{"formula": "(100) W2Nb surface", "sg": "Cmmm", "case": "film thickness 9.6 Å", "xc": "r2SCAN+rVV10", "WF [eV]": 4.31}
{"formula": "CrMoC2", "sg": "P63/mmc", "xc": "DFT (PBEsol)", "density of states N(E) averaged over approximately E_F ± 0.4 eV [states/eV per atom]": 0.574}
{"formula": "MnHfF6", "sg": "Fm-3m", "case": "neutral Mn-on-Hf antisite, 32-atom cell", "xc": "r2SCAN+rVV10", "calculated widest band gap in the vicinity of the Fermi level [eV]": 0.891, "calculated HOMO-LUMO energy gap ΔE_HL [eV]": 0.495}
{"formula": "Ti7Al6", "sg": "R-3m", "xc": "BLYP", "density of states N(E) averaged over approximately E_F ± 0.4 eV [states/eV per atom]": 0.877}
{"formula": "Li4Ca3Si2N6", "sg": "C2/m", "case": "neutral Li vacancy, 30-atom cell, from the pure elements", "xc": "GAM", "remark": "doubtful: it includes the strain energy of another functional's geometry", "formation enthalpy [eV]": 1.53}
{"formula": "InGa2As2Sb", "sg": "I-4m2", "xc": "hybrid DFT (HSE06)", "calculated E_g [eV]": 0.43}
{"formula": "Zn2Ni3Mn", "sg": "P4/mmm", "case": "Al atom occupying a Zn lattice site, 1 out of 8", "xc": "BEEF-vdW", "remark": "doubtful: it includes the strain energy of another functional's geometry", "energy of substitution [eV]": -0.85}
{"formula": "Sn2CaS3", "sg": "I4/mmm", "xc": "optPBE-vdW", "remark": "doubtful: it includes the strain energy of another functional's geometry", "E_form [eV atom⁻¹]": -1.16}
{"formula": "Ba2Zn2O2SeTe", "sg": "P3m1", "case": "I substituting for Se, 1 in 4", "xc": "hybrid DFT (HSE06)", "remark": "doubtful", "calculated widest band gap in the vicinity of the Fermi level [eV]": 0.844, "total magnetization of the cell [Bohr magnetons]": 0.500, "maximum local spin moment [Bohr magnetons]": 0.031}
{"formula": "Cu2ScO4", "sg": "C2/c", "case": "La atom occupying a Sc lattice site, 1 out of 4", "xc": "DFT (r2SCAN)", "remark": "doubtful: the cells may differ in a second way, such as a distortion that only some of them made, so their differences needn't come from the stated change", "density of states N(E) averaged over approximately E_F ± 0.4 eV [states/eV per atom]": 0.180, "near-E_F spin polarization [%]": 50.63, "maximum local spin moment [Bohr magnetons]": 0.570}
{"formula": "Cu2GeTe3 (copper germanium telluride)", "sg": "Cm", "xc": "BEEF-vdW", "average volume per atom [Å³/atom]": 28.5}
{"formula": "PdMgSr", "case": "(100) thin film, ≈8 Å thick, Pd → Ni substitution at the outermost Pd sites", "xc": "hybrid DFT (HSE06)", "calculated E_g [eV]": 0.00}
{"formula": "Sn7Si9", "sg": "Cm", "case": "neutral Sn-on-Si antisite (site 2 of 9), 48-atom cell, Si-rich growth conditions", "xc": "SOGGA11", "remark": "doubtful: it includes the strain energy of another functional's geometry", "formation enthalpy [eV]": -0.33}
{"formula": "wurtzite-derived magnesium germanium nitride", "xc": "DFT (PBEsol)", "calculated widest band gap in the vicinity of the Fermi level [eV]": 2.737, "calculated HOMO-LUMO energy gap ΔE_HL [eV]": 2.737, "observed": "MgGeN2 (Pna21): band gap = 4.28 eV (film, optical transmittance)"}
{"formula": "CuAgAuPd", "sg": "P4mm", "xc": "DFT (PBEsol)", "frequency of the lowest Γ-point optical mode (negative values denote imaginary frequencies) [cm^-1]": 86.50}
{"formula": "V2Ti3ZrSi6", "sg": "Pm", "case": "neutral Si vacancy defect (next to 4 Si and 8 Ti), supercell of 24 atoms", "xc": "DFT (PBEsol)", "density of states N(E) averaged over approximately E_F ± 0.4 eV [states/eV per atom]": 0.721}
{"formula": "(101) Al3NiMn2 surface", "sg": "P4/mmm", "case": "film thickness 8.0 Å", "xc": "DFT (PBEsol)", "magnetic moment [μ_B/atom]": 0.83}
{"formula": "Sn5Ge5Si2", "sg": "P3m1", "case": "As atom occupying a Ge lattice site (site 1 of 5), 1 out of 15", "xc": "r2SCAN+D3(BJ)-ATM", "remark": "doubtful: it includes the strain energy of another functional's geometry", "energy of substitution [eV]": 0.23}
{"formula": "SnCu2Te3", "sg": "Cm", "case": "Mg atom occupying a Cu lattice site, 1 out of 10", "xc": "MS1", "density of states N(E) averaged over approximately E_F ± 0.4 eV [states/eV per atom]": 0.288}
{"formula": "GaInSc2N4", "sg": "Pmmm", "case": "neutral Sc vacancy defect, 32 atoms per supercell, pure elements as reference", "xc": "DFT (r2SCAN)", "formation enthalpy [eV]": 9.84}
{"formula": "V2OF4", "sg": "C2/c", "xc": "DFT (r2SCAN)", "bulk modulus [GPa]": 86}
{"formula": "Ti3HfO8", "sg": "Cm", "case": "neutral O vacancy defect (site 1 of 8), supercell of 36 atoms", "xc": "hybrid DFT (HSE06)", "remark": "doubtful", "calculated widest band gap in the vicinity of the Fermi level [eV]": 3.049, "total magnetization of the cell [Bohr magnetons]": 2, "maximum local spin moment [Bohr magnetons]": 0.759}
{"formula": "PtScMg", "case": "(001) thin film, ≈8-Å-thick layer with the outermost Sc substituted by Hf, indices in the ordered crystal's lattice basis", "xc": "DFT (PBEsol)", "WF [eV]": 3.92}
{"formula": "Bi2TlCl7", "sg": "P-1", "case": "neutral Tl vacancy defect, supercell of 40 atoms", "xc": "mBEEF", "total magnetization of the cell [Bohr magnetons]": 1.005, "maximum local spin moment [Bohr magnetons]": 0.342}